Q: What does EAM (force field) give for hcp Au in P6_3/mmc (-0.8% biaxial strain in the (11-20) plane)?
A: The volume is 16.7 Å³ per atom.
Experimentally, unstrained Au (P63/mmc) has a volume of 17.77 Å³/atom (diffraction).